ordered Hf<sub>0.8</sub>Zr<sub>0.2</sub>Se<sub>2</sub> (C2/m), two-dimensional crystal, 2 ML by HSE06@PBE -> theoretical E<sub>g</sub> 1.3 eV
ordered Ta<sub>0.5</sub>Nb<sub>0.5</sub>C (0 1 0) surface (C2/m), 7.9 Å thick film by PBE -> theoretical E<sub>g</sub> 0.0 eV
ordered InSe<sub>0.5</sub>S<sub>0.5</sub> (P-3m1), two-dimensional crystal, 1 ML by r2SCAN+D4 -> theoretical E<sub>g</sub> 2.1 eV
PdPBr (P212121) by revPBE -> theoretical E<sub>g</sub> 0.1 eV
SnZrSr<sub>2</sub>O<sub>6</sub> (1 0 0) surface (P4/mbm), 5.8 Å thick film by r²SCAN -> theoretical E<sub>g</sub> 3.4 eV
ordered In<sub>0.5</sub>Ga<sub>0.5</sub>N (11-20) surface (R-3m), 9.4 Å thick film by PBE -> theoretical E<sub>g</sub> 0.0 eV; vs measured: In0.5Ga0.5N (alloy, wurtzite, P63mc): band gap = 1.75 eV (film, 295 K, optical absorption)
GaSb (I-4m2), (100) surface, 8.2 Å film by r²SCAN -> theoretical E<sub>g</sub> 0.0 eV; vs measured: bulk GaSb (phase not stated): band gap = 0.7 eV (single crystal, 298 K, E0 transition, optical measurement)
PbScY (1 0 0) surface (I4/mmm), 6.7 Å thick film by PBE -> theoretical E<sub>g</sub> 0.0 eV
ZnMg<sub>2</sub>O<sub>3</sub> (Cmc2<sub>1</sub>) by LDA -> theoretical E<sub>g</sub> 2.4 eV
HfZrO4 (Pmmn), (010) surface, 7.2 Å film by HSE06@PBE -> theoretical E<sub>g</sub> 5.5 eV
Lu2TaNbO8 (P2) by PBE0@PBE -> theoretical E<sub>g</sub> 6.6 eV
SiO<sub>2</sub> (0 1 0) surface (Cc), 4.3 Å thick film by HSE06@PBE -> theoretical E<sub>g</sub> 7.4 eV; vs measured: bulk SiO2 (phase not stated): band gap = 9.0 eV (indirect)
Ge<sub>2</sub>BiSbTe<sub>5</sub> (0 1 0) surface (Cm), 12.1 Å thick film by HSEsol -> theoretical E<sub>g</sub> 1.0 eV
B20 RhGe (0 0 1) surface, 12.1 Å thick film by PBE -> theoretical E<sub>g</sub> 0.0 eV; vs measured: bulk RhGe (P213): band gap = 0 eV (a metal, no gap)
MgO (Fm-3m), (001) surface, 4.2 Å film by HSE06 -> theoretical E<sub>g</sub> 4.7 eV; vs measured: bulk MgO (rock salt, Fm-3m): band gap = 7.83 eV
InP (1 1 0) surface, 4.2 Å thick film by PBE -> theoretical E<sub>g</sub> 1.8 eV; vs measured: bulk InP (F-43m): band gap = 1.34 eV (298 K)
ilmenite-type ZnSnO3 (R-3) by HSE06 -> theoretical E<sub>g</sub> 3.0 eV; vs measured: optical gap = 3.7 eV (at an unstated temperature, by optical absorption)
V<sub>2</sub>Te<sub>3</sub> (R-3) by PBEsol -> theoretical E<sub>g</sub> 0.0 eV
Ag<sub>4</sub>SrAs<sub>2</sub> (R-3m) by PBE -> theoretical E<sub>g</sub> 0.0 eV
CdPb<sub>3</sub>Te<sub>4</sub> (1 0 0) surface (C2/m), 21.9 Å thick film by HSE06@PBE -> theoretical E<sub>g</sub> 0.9 eV
Mg5HgSTeSe4 (Cm, monoclinic) by HSE06@PBE -> theoretical E<sub>g</sub> 2.2 eV
PtPdSi (I-4m2) by PW91 -> theoretical E<sub>g</sub> 0.0 eV
WAs (1 1 0) surface (I4<sub>1</sub>md), 4.7 Å thick film by AM05 -> theoretical E<sub>g</sub> 0.0 eV
AlIn<sub>2</sub>Sb<sub>3</sub> (11-20) surface (P3m1), 9.1 Å thick film by HSE06@PBE -> theoretical E<sub>g</sub> 1.3 eV
ordered SnS<sub>0.5</sub>Se<sub>0.5</sub> (1 0 0) surface (Pmn2<sub>1</sub>), 6.2 Å thick film by HSE06 -> theoretical E<sub>g</sub> 1.2 eV
ordered Mg<sub>0.6</sub>Cd<sub>0.4</sub>O (0 1 0) surface (Immm), 8.9 Å thick film by PBE -> theoretical E<sub>g</sub> 1.7 eV
α-PtO2 (P-3m1), sheet, 2 layers by LDA -> theoretical E<sub>g</sub> 1.4 eV; vs measured: PtO2 (P-3m1): band gap = 1.3 eV (film, optical)
MgC<sub>2</sub> (0 0 1) surface (I4/mmm), 11.3 Å thick film by HSE06@PBE -> theoretical E<sub>g</sub> 3.7 eV
WIn<sub>2</sub>O<sub>6</sub> (0 0 1) surface (P4<sub>2</sub>/mnm), 9.6 Å thick film by HSE06 -> theoretical E<sub>g</sub> 2.8 eV
TiSiN<sub>2</sub>O (Cc) by HSE06 -> theoretical E<sub>g</sub> 3.8 eV
PdPtFe<sub>2</sub> (Pmmm) by PBE -> theoretical E<sub>g</sub> 0.0 eV
Ga<sub>4</sub>InAlP<sub>4</sub>As<sub>2</sub> (0 1 0) surface (Cm), 17.8 Å thick film by HSE06@PBE -> theoretical E<sub>g</sub> 1.4 eV